Calculated properties

## orthorhombic LaSnAgN (space group Cmcm)
SevenNet-l3i5 (machine-learned potential) results
V/N: 21 Å³ per atom

## BiInSe3 (space group R3m)
PET-OMat-S+D3(BJ) (machine-learned potential) results
V/N: 27 Å³ per atom

## monoclinic C26H16O2 (space group P21/c), +2% biaxial strain in the (010) plane
r²SCAN+D3(BJ) results
V/N: 10 Å³ per atom
experiment: unstrained C26H16O2 (P21/c): volume 10.26 Å³/atom (296 K, diffraction)

## orthorhombic CoPd4In (space group Cmmm)
DFT-PBEsol results
V/N: 15 Å³ per atom

## cubic Ca2Ta2O7 (space group Fd-3m), +1% uniaxial strain along [110]
LAK results
V/N: 13 Å³ per atom
experiment: unstrained Ca2Ta2O7 (Fd-3m): volume 12.67 Å³/atom (diffraction)

## monoclinic La3Cu2Sn4 (space group C2/m)
DFT-PBEsol results
V/N: 26 Å³ per atom

## tetragonal Au6Si (space group P4/mmm)
DFT-r2SCAN results
V/N: 18 Å³ per atom

## cubic AuRh7 (space group Fm-3m), +1.2% uniaxial strain along [110]
r²SCAN+rVV10 results
V/N: 14 Å³ per atom

## triclinic C14H16N2O6 (space group P-1), at 4 GPa
r²SCAN+D3(BJ) results
V/N: 7 Å³ per atom

## monoclinic Ti2CuAl (space group P21/m), +1.2% uniaxial strain along [100]
DFT-r2SCAN results
V/N: 15 Å³ per atom

## trigonal HfZr2Se6 (space group P-3m1)
DFT-PBEsol results
V/N: 23 Å³ per atom

## cubic ordered Sc0.25Ga0.75N (space group P-43m)
AM05 results
V/N: 12 Å³ per atom

## TiCuAg (space group P6/mmm)
DFT-r2SCAN results
V/N: 15 Å³ per atom

## tetragonal CO2 (space group P42/mnm), at 6 GPa
rVV10 results
V/N: 11 Å³ per atom
experiment: CO2 (Pa-3) at ambient pressure: volume 14.82 Å³/atom (150 K, diffraction)

## tetragonal HfVSb (space group I4/mmm), -0.5% biaxial strain in the (110) plane
PET-OMat-S (machine-learned potential) results
V/N: 19 Å³ per atom

## Ni2CuSn (space group Pmmn)
DFT (LDA) results
V/N: 12 Å³ per atom
experiment: Ni2CuSn (Fm-3m): volume 13.05 Å³/atom (diffraction)

## chalcopyrite CuGaSe2 (space group I-42d)
DFT-r2SCAN results
V/N: 22 Å³ per atom
experiment: volume 21.76 Å³/atom (293 K, diffraction)

## monoclinic ordered In2S0.5Te2.5 (space group C2/m)
DFT-PBEsol results
V/N: 29 Å³ per atom

## rhombohedral InGeTe3 (space group R-3), -3% biaxial strain in the (0001) plane
rev-vdW-DF2 results
V/N: 31 Å³ per atom

## hexagonal U3O8, started as P-62m
MACE-MPA-0 (machine-learned potential) results
V/N: 15 Å³ per atom
experiment: U3O8 (C222): volume 15.08 Å³/atom (diffraction)

## hexagonal Ba5Ga5Cd (space group P-6m2)
DFT-PBEsol results
V/N: 30 Å³ per atom

## orthorhombic Cr3Al2Ga2 (space group Cmmm)
DFT-PBEsol results
V/N: 14 Å³ per atom

## Tl2LiMnH6 (space group P-3m1)
DFT (LDA) results
V/N: 11 Å³ per atom

## orthorhombic Hf3NbCN3 (space group Amm2), -1% biaxial strain in the (001) plane
DFT-PBEsol results
V/N: 11 Å³ per atom